According to HSE06 hybrid DFT, hexagonal Ti2RhPtPb2 (space group P-6m2) has a calculated energy band gap of 0.00 eV.
According to HSE12, Sc2GaAlN4 (space group P4/mmm) (at 4.5 GPa) has a calculated energy band gap of 2.10 eV.
According to r2SCAN meta-GGA, alpha-RbN3 has a lattice parameter along the a axis of 6.313 Å, a unit-cell parameter c of 7.481 Å, a volumetric mass density of 2.840 g/cm³, a mean nearest-neighbor separation of 1.657 Å and a ⟨dNN⟩ for N of 1.177 Å. In experiments on it, a = 6.36 Å (tetragonal) and the density is 2.79 g/cm³ (tetragonal, 298 K).
At the r2SCAN+D3(BJ) level, hexagonal PCl3 (space group P63) (under 0.5 GPa pressure) (remark: without LO-TO splitting) shows a highest-frequency Γ mode without LO–TO splitting of 500 1/cm.
At the TASK level, orthorhombic GaAl5As6 (space group Pmm2) shows a calculated minimum vertical band gap of 2.418 eV.
At the rVV10 level, tetragonal Ti3Ru (space group P4/mmm) shows a formation energy of -0.35 eV/atom.
According to PET-MAD-S 1.6 (machine-learned potential), tetragonal RbCaH2F (space group P4/mmm) (remark: without LO-TO splitting) has a highest-frequency Γ mode without LO–TO splitting of 1159 1/cm.
According to HSE06 hybrid DFT, trigonal HfTi2NbN4 (space group P3m1) has a calculated energy band gap of 0.00 eV.
At the PET-OMat-S (machine-learned potential) level, ZrTi3Zn2N2 (space group Pm) shows a volume per atom of 14.0 A^3/atom.
According to MACE-MPA-0 (machine-learned potential), tetragonal RhPd2Sn (space group P4/mmm) has a formation energy of -0.39 eV/atom.
At the HSE12s level, monoclinic TaNbV3 (space group Cm) (under 3 GPa pressure) shows a calculated energy band gap of 0.00 eV.
At the HISS+SOC level, MgZr3 (space group Pm-3m) shows a volume per atom of 22.6 A^3/atom.
At the GGA-PBEsol level, Sc2CuAgSe4 (space group Cm) (at 6 GPa) shows a calculated minimum vertical band gap of 0.673 eV.
At the PET-OMAD-S (machine-learned potential) level, rhombohedral LaSc2AlN4 (space group R3m) shows a stiffness matrix element C44 of 76.87 GPa, a Hill-averaged Poisson ratio of 0.329, a polycrystalline longitudinal sound velocity of 6.969 km s⁻¹, a transverse sound velocity vt of the polycrystalline aggregate of 3.518 km s⁻¹ and an elastic Debye temperature θD of 514.8 K.
At the HLE17 level, Sn2SiGeO8 (space group I-4m2) shows a calculated energy band gap of 2.07 eV.
According to rVV10, tetragonal TaF4 (space group I4/mmm) (biaxial ε∥ = -2%, (001) plane) has a softest optical mode frequency at q = 0 (negative if unstable) of 118.7 1/cm.
According to r2SCAN+SOC, CdCuAg4 (space group C2/m) has a volume per atom of 16.8 A^3/atom.
At the HSE06 hybrid DFT level, rhombohedral Ag3AuTeSe (space group R3) (biaxial ε∥ = -1.6%, (0001) plane) shows a calculated energy band gap of 0.89 eV.
At the r2SCAN+rVV10 level, rhombohedral Ti3Te4 (space group R-3m) (remark: without LO-TO splitting) shows a highest-frequency Γ mode without LO–TO splitting of 244 1/cm.
According to PET-OMAD-S (machine-learned potential), orthorhombic Cu2ZnSiSe2Te2 (space group Fmm2) has a formation energy of -0.24 eV/atom.
At the optPBE-vdW level, tetragonal Ir2Co4AlGa5 (space group I4/mmm) shows a formation energy of -0.33 eV/atom.
At the PET-OMat-S (machine-learned potential) level, delafossite CuAlO2 (space group R-3m) shows a volume per atom of 10.2 A^3/atom. When it is measured, the volume is 10.04 Å³/atom (diffraction).
At the HSE06 hybrid DFT level, tetragonal NbRh2Hg (space group I4/mmm) shows a stiffness matrix element C13 of 197.1 GPa, a stiffness matrix element C33 of 319.4 GPa, a stiffness matrix element C44 of 112.2 GPa, a Hill-averaged Poisson ratio of 0.332, a polycrystalline longitudinal sound velocity of 5.076 km s⁻¹ and a transverse sound velocity vt of the polycrystalline aggregate of 2.547 km s⁻¹.
According to optB88-vdW, cubic TaNiGa (space group F-43m) (+2% biaxial strain in (001), no Poisson relaxation) has a softest optical mode frequency at q = 0 (negative if unstable) of 174.6 1/cm.
According to r2SCAN meta-GGA, D022 TaPd3 (biaxial ε∥ = -1.5%, (001) plane) has a softest optical mode frequency at q = 0 (negative if unstable) of 122.8 1/cm.
At the r2SCAN meta-GGA level, monoclinic PNO (space group Cc) (biaxial ε∥ = +1.5%, (001) plane) shows a strain energy Es of 0.980 meV atom⁻¹ and an average in-plane stress (tensile positive) of 1.241 GPa.
At the GGA-PBEsol level, kesterite Cu2ZnSnSe4 (space group I-4) (biaxial ε∥ = -2%, (001) plane) shows a volume per atom of 22.3 A^3/atom. In experiments on unstrained Cu2ZnSnSe4 (I-42m), the volume is 22.93 Å³/atom (diffraction).
According to RS-DDH, chlorargyrite (AgCl) (uniaxially strained by -1.6% along [111]) has a calculated minimum vertical band gap of 4.995 eV. In experiments on unstrained AgCl (Fm-3m), the smallest direct gap is 5.15 eV (single crystal, direct transition at zone centre).
At the rigid-ion Morse (force field) level, orthorhombic BaSr2O3 (space group Immm) shows a bulk modulus B of 55 GPa.
At the SevenNet-0 (machine-learned potential) level, orthorhombic Lu2InF7 (space group Cmmm) shows a formation energy of -3.65 eV/atom.
According to r2SCAN meta-GGA, trigonal Co2AgAl (space group P3m1) (uniaxially strained by +1% along [1-100]) has a volume per atom of 13.5 A^3/atom.
According to HSE06 hybrid DFT, monoclinic IrSnSe (space group P21/c) has a calculated minimum vertical band gap of 1.400 eV and a harmonic average of the effective mass of holes over crystal directions of 0.309 m_e.